First-principles data

Ag2GaAlS4 in Aem2
functional: DFT-PBEsol
remark: doubtful: the gap is so narrow that the bands may be inverted
orientationally averaged effective hole mass (harmonic average): 0.922 m_0

P-gold(I) bromide, -0.75% uniaxial strain along [100]
functional: PBE+D3(BJ)
calculated band gap: 1.47 eV

Li2AuGa in #216
functional: DFT-PBEsol
remark: without LO-TO splitting
ω_max(Γ): 401 cm^-1

Zn2PBr in #160
functional: PET-MAD-S 1.6+D3(BJ) (machine-learned potential)
elastic stiffness coefficient c44: 10.94 GPa
Poisson's ratio (Voigt–Reuss–Hill average): 0.279

Na2BaMgP2O8 in #147
functional: DFT-PBE
V/N: 12.5 A^3/atom
measured: volume 12.17 Å³/atom (diffraction)

SnGeO4 in Pmn21, -1% uniaxial strain along [100]
functional: PET-OMAD-S (machine-learned potential)
V/N: 10.7 A^3/atom

CrAl2N3 in #59
functional: DFT-PBEsol
remark: not the ground state
largest single-site spin moment (m_max): 2.225 Bohr magnetons

ScNbGa2Sb2 in #38, +2.4% biaxial strain in the (001) plane, other dimensions held
functional: DFT-PBEsol
mean NN distance: 2.853 angstrom
shortest center-to-vertex distance in the Nb coordination polyhedron: 2.912 angstrom
maximum distance from Nb to its first-shell neighbors: 2.965 angstrom

Se2S in #5, -1% biaxial strain in the (001) plane
functional: HSE06@PBE
calculated direct gap E_g,dir: 1.583 eV

WSSe in #164, +2.4% biaxial strain in the (0001) plane
functional: PBEsol+SOC
calculated band gap: 0.61 eV
measured: WSSe (P3m1): optical gap 1.9 eV (film, 1 layer, 0 K, photoluminescence)

chromium(III) fluoride (CrF3) in #167, spins alternating (0001) planes
functional: PBEsol+U
V/N: 11.5 A^3/atom

AuSi4 in #68
functional: DFT-PBEsol
E_f: 0.17 eV atom⁻¹

tin nitride (Sn3N4) in #220
functional: PET-OMat-S+D3(BJ) (machine-learned potential)
Hill shear modulus: 31.19 GPa
polycrystalline Young's modulus (Hill): 81.56 GPa
elastic stiffness coefficient c11: 80.99 GPa
elastic stiffness coefficient c12: 65.34 GPa
elastic stiffness coefficient c44: 70.80 GPa
measured: Sn3N4 (γ, spinel, Fd-3m): shear modulus 64 GPa (nanoindentation)

HfGeO4 in R-3m
functional: CHGNet 0.3.0 (machine-learned potential)
elastic stiffness coefficient c44: 155.8 GPa
Poisson's ratio (Voigt–Reuss–Hill average): 0.384
longitudinal sound speed in the polycrystalline material: 6.032 km/s
v_t (polycrystal): 2.618 km/s
Debye temperature Θ_D from the average sound velocity: 405.9 K

ZrMoC2 in P4/mmm
functional: DFT (LDA)
electronic density of states near the Fermi level (within about 0.2 eV): 0.433 states/eV per atom
mean magnitude of the group velocity on the Fermi surface: 6.171 10⁵ m/s

TiSTe in P-3m1
functional: PBE+D3(BJ)
V/N: 22.2 A^3/atom

Rb2CrSi3O9 in P1
functional: PBE+U
E_f: -2.81 eV atom⁻¹

BaSrZr2O6 in Fm-3m
functional: DFT (LDA)
Poisson's ratio (Voigt–Reuss–Hill average): 0.256
longitudinal sound speed in the polycrystalline material: 7.266 km/s
v_t (polycrystal): 4.164 km/s
Debye temperature Θ_D from the average sound velocity: 569.8 K

LiMg2Zn in #225, on the lattice of LiMg2Hg
functional: vdW-DF-C09
elastic stiffness coefficient c44: 49.81 GPa
Poisson's ratio (Voigt–Reuss–Hill average): 0.159
longitudinal sound speed in the polycrystalline material: 5.417 km/s
v_t (polycrystal): 3.450 km/s
Debye temperature Θ_D from the average sound velocity: 427.8 K

TaVWN3 in Amm2, at 3 GPa
functional: DFT-r2SCAN
maximum distance from Ta to its first-shell neighbors: 2.188 angstrom
(V − V_0)/V_0: -0.814 %

InNiO3 in P4mm
functional: PET-OMat-S (machine-learned potential)
remark: not the ground state; without LO-TO splitting
ω_max(Γ): 672 cm^-1

selenium disulfide (SeS2) in #5, C2 order with 67% unlike pairs
functional: PBE+D3(BJ)
V/N: 23.7 A^3/atom

AgAsSe2 in R-3m, at 0.5 GPa
functional: DFT-PBE
electronic density of states near the Fermi level (within about 0.2 eV): 0.104 states/eV per atom

Ag5As in #155, -1.6% biaxial strain in the (0001) plane
functional: DFT-PBEsol
calculated band gap: 0.00 eV